First-principles data

TlFe3(SO4)2(OH)6 (R-3m); r²SCAN+U (remark: the magnetic order is undecided); net spin moment 0.2 μB per atom
La15Ni8O32 (Cm); r²SCAN; bulk modulus B0 149 GPa
Fe3Al2B2 (Cmmm), (111)-oriented surface; r²SCAN; workfunction 4.8 eV
CrS (chromium(II) sulfide) (P63/mmc), (11-20)-oriented surface; r²SCAN; workfunction 4.6 eV
Pt5Al3 (Pbam); r²SCAN; enthalpy of formation -1.0 eV/atom [measured: formation enthalpy -704 kJ/mol, or -0.9121 eV/atom (quoted from the de Boer and Pretorius compilations)]
GaSe2 (P-1); an optimally tuned hybrid with spin-orbit coupling; calculated E_gap 1.8 eV
C2H6TeSBr4 (P-1); r²SCAN+rVV10; crystallographic density Dx 3.30 g cm⁻³; energy above the convex hull of competing phases 2 meV atom⁻¹; cohesive energy (E_coh) 3.20 eV/atom
NiAs-type PtSn (P63/mmc); r²SCAN; mean atomic volume 20 A^3/atom [measured: volume 19.91 Å³/atom (diffraction)]
CaF2 (Fm-3m); HSE06; calculated E_gap 9.4 eV [measured: band gap 12.6 eV]
SrZn(CO3)2 (R-3), (10-14)-oriented surface; r²SCAN+rVV10; surface energy γ 0.6 J/m²
MgBeSi2As4 (I-4); diffusion Monte Carlo on cohesion (with LDA's fixed nodes); E_coh (DMC) 3.54 eV/atom
BaLaMgRuO6 (I-4); r²SCAN; net spin moment 0.0 μB per atom
CoNi6Al (P4/mmm); PBEsol+DMFT at 600 K with a fixed double counting, paramagnetic; DMFT gap in the paramagnetic phase 0.0 eV; mass enhancement m*/m from DFT+DMFT 2.37; Sommerfeld parameter γ per f.u. in dynamical mean-field theory (DMFT) 111.3 mJ/(mol K²); largest instantaneous local magnetic moment along one axis from DMFT 1.76 μB; largest screened local moment along one axis from paramagnetic DMFT 1.31 μB
Rh4SiAs3 (Pm); r²SCAN; crystallographic density Dx 9.11 g cm⁻³; energy above the convex hull of competing phases 30 meV atom⁻¹; cohesive energy (E_coh) 5.00 eV/atom; density of states at the Fermi energy 0.36 per eV per atom
Fe3IrSi4 (R3); r²SCAN+DMFT at 600 K with a fixed double counting, paramagnetic; DMFT gap in the paramagnetic phase 0.0 eV; instantaneous on-site magnetic moment m_inst (DMFT) 1.613 μB; long-lived local magnetic moment (DMFT) 0.39 μB
Ba2NdCu3O6 (P4/mmm); r²SCAN; bulk modulus B0 103 GPa